First-principles data

Within GFN1-xTB (tight binding), InP (sheared by +2.4% between the [110] and [001] axes) (remark: without LO-TO splitting) is found to have a top zone-centre optical mode of 335 cm⁻¹. In the lab, unstrained InP (zinc blende (B3), F-43m) shows a highest zone-centre phonon of 306.9 cm⁻¹ (confocal micro-Raman).

ordered Ge0.25Si0.75 (P3m1, no. 156) ((10-10) biaxial strain, ε = +1%) was studied in GFN1-xTB (tight binding) (remark: without LO-TO splitting), where its top zone-centre optical mode equals 437 cm⁻¹. In experiments on Ge0.25Si0.75 (diamond-type random alloy, Fd-3m), the highest zone-centre phonon is 502 cm⁻¹ (film, 300 K, Raman scattering).